{"compound": "lanthanum lead titanium oxide La2PbTiO6", "space_group": "I4/m", "method": "DFT (PBE)", "formation energy [eV per atom]": -2.68}
{"compound": "rubidium niobium selenide RbNbSe3", "space_group": "Amm2", "method": "SevenNet-l3i5 (machine-learned potential)", "bulk modulus [GPa]": 44}
{"compound": "KCrAs2S7", "space_group": "C2", "system": "+2.4% biaxial strain in the (001) plane", "method": "mBJ", "largest spin moment on one atom [μB]": 2.694}
{"compound": "palladium iridium platinum germanide Pd3IrPt2Ge3", "space_group": "Pm", "system": "+3% biaxial strain in the (010) plane", "method": "DFT (PBEsol)", "volume [Å³ per atom]": 15.1}
{"compound": "Pt7NiGe4Si4", "space_group": "Pm", "system": "+1.5% biaxial strain in the (001) plane, other dimensions held", "method": "SevenNet-l3i5 (machine-learned potential)", "energy relative to the unstrained cell [meV/atom]": 6.512, "mean in-plane stress, positive in tension [GPa]": 4.207}
{"compound": "CrMn3Te4", "space_group": "C2/m", "method": "DFT (PBE)", "lattice constant a [Å]": 14.49, "lattice constant b [Å]": 4.100, "lattice constant c [Å]": 7.088, "density [g/cm³]": 6.570, "mean distance to the nearest neighbour [Å]": 2.826, "β of the conventional cell [°]": 119.2}
{"compound": "vanadium tin sulfide VSn2S6", "system": "nanosheet, +1% biaxial strain in its plane", "method": "DFT (PBE)", "remark": "doubtful", "density of states within about 0.2 eV of the Fermi level [states/eV per atom]": 0.425, "energy relative to the unstrained cell [meV/atom]": 2.033, "mean in-plane stress, positive in tension [N/m]": 0.780}
{"compound": "Au4InBi intermetallic", "space_group": "R3", "system": "-1.5% uniaxial strain along [0001]", "method": "DFT (PBEsol)", "lowest optical phonon at the zone centre (negative if imaginary) [cm⁻¹]": -27.09}
{"compound": "indium gallium arsenide InGaAs2", "space_group": "P3m1", "method": "DFT (PBE)", "lattice constant a [Å]": 4.211, "lattice constant c [Å]": 6.954, "density [g/cm³]": 5.201, "mean distance to the nearest neighbour [Å]": 2.543, "shortest distance from As to its first shell of neighbours [Å]": 2.496, "longest distance from As to its first shell of neighbours [Å]": 2.681}
{"compound": "Li3Mn14Ag intermetallic", "space_group": "Cm", "method": "DFT (PBE)", "net magnetic moment [μB per atom]": 0.45}
{"compound": "barium cadmium phosphide BaCd2P2", "space_group": "P-3m1", "system": "+0.5% biaxial strain in the (11-20) plane", "method": "DFT (PBE)", "strain normal to the (11-20) plane [%]": -0.278}
{"compound": "InGaTeSe", "space_group": "P2/m", "system": "at 2 GPa", "method": "DFT (PBE)", "density of states within about 0.4 eV of the Fermi level [states/eV per atom]": 0.383}
{"compound": "indium gallium phosphide InGaP2", "space_group": "P3m1", "system": "+1.6% uniaxial strain along [0001], other dimensions held", "experiment": "unstrained Ga0.5In0.5P (alloy, F-43m): band gap = 1.98 eV", "method": "PBE0@PBE", "calculated smallest direct gap [eV]": 2.265}
{"compound": "Cd3Zn2Se5", "space_group": "R3m", "system": "+1% biaxial strain in the (11-20) plane", "method": "DFT (PBEsol)", "hole mass (harmonic mean over directions) [m_e]": 0.170, "energy relative to the unstrained cell [meV/atom]": 1.277, "mean in-plane stress, positive in tension [GPa]": 0.920}
{"compound": "fluorite calcium difluoride", "experiment": "smallest direct gap = 11.7 eV (fluorite, single crystal, Γ15-Γ1 interband transition, above exciton peak, reflection spectra)", "method": "HSEsol", "calculated smallest direct gap [eV]": 9.640}
{"compound": "Pb4GeSeTe4", "space_group": "R3m", "system": "+0.8% biaxial strain in the (0001) plane", "method": "GFN1-xTB (tight binding)", "volume [Å³ per atom]": 28.8}
{"compound": "θ-Al2O3", "space_group": "C2/m", "system": "-0.8% biaxial strain in the (001) plane", "experiment": "unstrained Al2O3 (C2/m): volume = 9.37 Å³/atom (diffraction)", "method": "DFT (PBEsol)", "volume [Å³ per atom]": 9.3}
{"compound": "Mg4GeSiO8", "space_group": "P3m1", "method": "revPBE", "formation energy [eV per atom]": -2.45}
{"compound": "HfNbCN", "space_group": "R3m", "method": "DFT-LDA", "formation energy [eV per atom]": -1.38}
{"compound": "La2NiZnS6", "space_group": "R-3", "method": "DFT (PBE)", "volume [Å³ per atom]": 20.0}
{"compound": "trihafnium tetranitride", "space_group": "Fd-3m", "method": "DFT (PBE)", "remark": "without LO-TO splitting", "highest zone-center phonon frequency [cm⁻¹]": 790}
{"compound": "CuPt-ordered In2AsSb", "method": "DFT (PBEsol)", "formation energy [eV per atom]": -0.11}
{"compound": "WC-type vanadium monocarbide", "system": "+2% biaxial strain in the (0001) plane", "method": "DFT (PBE)", "density of states within about 0.2 eV of the Fermi level [states/eV per atom]": 0.762, "mean Fermi velocity [10⁵ m/s]": 2.617, "spin polarisation near the Fermi level [%]": -3.94, "largest spin moment on one atom [μB]": 0.494}
{"compound": "Cd4HgSe5", "space_group": "R3m", "method": "Stillinger-Weber (force field)", "remark": "without LO-TO splitting", "highest zone-center phonon frequency [cm⁻¹]": 258}
{"compound": "magnesium zinc oxide MgZn3O4", "space_group": "P3m1", "system": "+3% uniaxial strain along [0001]", "method": "DFT (PBEsol)", "remark": "doubtful", "static dielectric constant": 9.0}
{"compound": "Ni2SO", "space_group": "P4/mmm", "method": "r2SCAN meta-GGA", "remark": "doubtful: it includes the strain energy of another functional's geometry", "formation energy [eV per atom]": -0.35}
{"compound": "WSSe", "system": "sheet", "method": "DFT (PBEsol)", "remark": "doubtful", "electron affinity [eV]": 3.29}
{"compound": "Sc3AlN4", "space_group": "P-43m", "system": "-0.75% uniaxial strain along [110]", "method": "r2SCAN meta-GGA", "lowest optical phonon at the zone centre (negative if imaginary) [cm⁻¹]": 226.3}
{"compound": "calcite-type VBO3", "space_group": "R-3c", "system": "no spin", "experiment": "VBO3 (R-3c): volume = 8.64 Å³/atom (diffraction)", "method": "vdW-DF-C09", "volume [Å³ per atom]": 8.6}
{"compound": "Fe2AsO5", "space_group": "I41/amd", "system": "on the lattice of Fe2PO5", "method": "DFT (PBE)", "remark": "doubtful", "density of states within about 0.4 eV of the Fermi level [states/eV per atom]": 0.246}
{"compound": "TiMoS2Se2", "space_group": "P3m1", "system": "on the lattice of WMoS2Se2", "method": "PBE+D3(BJ)", "mean distance to the nearest neighbour [Å]": 2.437, "mean distance from the Ti site to its 6 nearest neighbours [Å]": 2.458}
{"compound": "TiWRuCo intermetallic", "space_group": "P4mm", "method": "PET-OMat-S (machine-learned potential)", "elastic constant C44 [GPa]": 100.2, "Poisson's ratio (Hill average)": 0.328, "longitudinal speed of sound in a polycrystal [km/s]": 5.249, "transverse speed of sound in a polycrystal [km/s]": 2.655, "elastic Debye temperature [K]": 367.6}